Simulation summary

## Na₂OH₆F₆ (P2₁/c)
r2SCAN+rVV10 results
net magnetization: 0.00 μB/atom

## LiZnSbO4 (Imma)
DFT (r2SCAN) results
average volume per atom: 11.5 Å^3/atom

## CrTiB (P-62m), NM calculation
DFT (r2SCAN) results
bulk elastic modulus: 230 GPa

## ordered Sr₁.₅Ca₀.₅Cu (Pm)
DFT (r2SCAN) results
net magnetization: 0.00 μB/atom

## Ir₅Hf₂LiB₂ (P4/mbm)
DFT-PBE results
E_f: -0.72 eV/atom

## AlAsTe3 (P21/m)
hybrid DFT (HSE06) results
calculated E_gap: 1.00 eV

## CeIr4B4 (P42/n)
DFT (r2SCAN) results
absolute spin polarisation at the Fermi level: 0.0 %

## Fe₆Mn₂O₁₁ (P1)
r2SCAN+U results
average volume per atom: 10.8 Å^3/atom

## Lu3NiOs5 (R-3m)
DFT-PBE results
E_f: -0.35 eV/atom

## K₂SO₄ (Cmc2₁)
DFT-PBE results
average volume per atom: 17.9 Å^3/atom
expt.: K2SO4 (Pnma): volume = 15.52 Å³/atom (296 K, diffraction)

## FeCdF₆ (P-1)
r2SCAN+U results
net magnetization: 0.50 μB/atom

## GaBAs₂ (I-42d)
r2SCAN+rVV10 results
average volume per atom: 17.6 Å^3/atom

## TiThBa₂O₆ (Fm-3m)
r2SCANh results
E_f: -3.50 eV/atom

## WCl3 (P63/mcm)
r2SCAN+U results
net magnetization: 0.00 μB/atom

## NiAgF₆ (P-1)
r2SCAN+U results
E_f: -1.49 eV/atom

## Heusler CrRu₂Ge, NM calculation
DFT (r2SCAN) results
E_f: 0.04 eV/atom